DFT results

1. U₂LiCs₃S₆ in C2/m: r2SCAN+rVV10 dNN(U–S) 2.71 Å, dNN(Li–S) 2.83 Å, dNN(Cs–S) 3.41 Å
2. Pt₃CaAs in I4mm: r²SCAN mean net atomic charge of Ca from Bader analysis 1.46 e, mean net atomic charge of Pt from Bader analysis -0.55 e, mean net atomic charge of As from Bader analysis 0.20 e
3. Ba₂AsAt in R3̄m: HSE06 computed Eg 1.87 eV
4. ScCsP₂S₇ in C2: r2SCAN+rVV10 hole effective mass at 9° from [101̄] 1.5 mₑ, hole effective mass at 7° from [101] 3.1 mₑ, b-axis hole effective mass 4.0 mₑ
5. Ag₃AsF₈ in C222: r2SCAN+rVV10 Ag 4d orbital occupancy per atom 9.9, normalized first moment of the occupied Ag 4d projected density of states about the VBM -1.51 eV, As 4s orbital occupancy per atom 0.6, normalized first moment of the occupied As 4s projected density of states about the VBM -11.68 eV, As 4p orbital occupancy per atom 0.9, normalized first moment of the occupied As 4p projected density of states about the VBM -7.95 eV
6. La4GeSb2Se in P2/m: r2SCAN+rVV10 La 5d orbital occupancy per atom 2.0, La 4f orbital occupancy per atom 0.1, lanthanum 4f band centre (filled states only, Fermi level at zero) -1.37 eV, Ge 4s orbital occupancy per atom 1.4, germanium 4s band centre (filled states only, Fermi level at zero) -7.21 eV, Ge 4p orbital occupancy per atom 3.1
7. Ga₄Sc₃Y₂ in P2₁/c: r²SCAN Ga 4p orbital occupancy per atom 2.6, gallium 4p band centre (filled states only, Fermi level at zero) -1.60 eV
8. ordered ZnGa₁.₇₅Al₀.₂₅ in P3̄m1: r²SCAN maximum ρλ over the transport axes 14.6 ×10⁻¹⁶ Ω m²
9. C₁₆H₁₃BrFN₃O₂S in P1̄: r2SCAN+rVV10 effective electron mass at 8° to the [101] direction 2.1 mₑ, electron mass 22° off the a-axis 8.8 mₑ, effective electron mass at 2° to the b* axis 41 mₑ
10. VMg₃Br₈ in R3̄m: r2SCAN+U+rVV10 max. atomic-sphere spin moment ms 2.59 μ_B
11. Zn₃PtPd₂Mg₃ in P6̄2m: r²SCAN avg. Bader vol. (Mg) 5.7 Å3, avg. Bader vol. (Pd) 22.4 Å3, avg. Bader vol. (Pt) 28.3 Å3, avg. Bader vol. (Zn) 16.6 Å3
12. Ca₃PI₃ in P2₁/m: r2SCAN+rVV10 formation enthalpy -1.75 eV atom⁻¹
13. Al₄Sr₅ in C2/m: r²SCAN elastic tensor component C44 22.0 GPa, elastic tensor component C55 15.0 GPa, elastic tensor component C66 22.5 GPa, elastic tensor component C15 -4.0 GPa, elastic tensor component C25 4.0 GPa, elastic tensor component C35 -12.0 GPa
14. Ag₄Ba₃Ge₄ in Immm: r²SCAN (remark: metallic, and in good metals electrons carry most of the heat) B/G 2.05, longitudinal wave speed cL 3.61 km/s, sound velocity vT (shear mode) 1.96 km/s, mean sound velocity vm 2.19 km/s, ΘD 220 K, minimum lattice thermal conductivity κ_min 0.48 W/mK
15. NbNd₃O₇ in Pnma: r²SCAN (remark: 4f levels left out) computed minimum direct band gap 3.45 eV
16. Ta2O5 in C2/m: GW (G0W0@r2SCAN) computed Eg 4.21 eV; vs experiment: Ta2O5 (phase not stated): band gap = 4.0 eV (n-type)
17. IrCa₅ in Pnma: r²SCAN formation enthalpy -0.24 eV atom⁻¹
18. Cr₂CdS₄ thiospinel: r2SCAN shifted to the HSE06 gap refractive index n (λ → ∞) 2.74, ε_inf 7.52, n at 589 nm 3.08, direct absorption onset at α = 1 μm⁻¹ 2.50 eV, computed absorption threshold measured from the band-gap energy 0.52 eV, direct absorption onset at α = 10 μm⁻¹ 2.72 eV; vs experiment: refractive index = 2.84 (spinel, at 10000 nm, 298 K, ellipsometry), electronic permittivity = 6.9 (295 K, far-infrared spectra)
19. Ba₅TlI₄ in I4/m: r2SCAN+rVV10 average imaginary part of the interband relative permittivity (800–2500 nm) 13
20. CuDy₂SrO₅ in Pnma: r2SCAN+U molecular-field ordering temperature without the contribution of the 4f moments 28 K, θCW without 4f moments -30 K, magnon bandwidth W 15 meV
21. TaZrScO₆ in P4₂nm: r2SCAN + spin-orbit coupling SOC-induced valence-band spin splitting 0.00 meV, SOC-induced conduction-band spin splitting 32 meV
22. NiZr₄Ge in I422: r²SCAN dNN(Ni–Ge) 2.71 Å, dNN(Zr–Ni) 2.80 Å
23. TaY₂Ca₃N₆ in C2/m: r²SCAN elastic tensor component C46 -1.5 GPa
24. half-Heusler BiPtHo: r²SCAN bulk modulus B0 101 GPa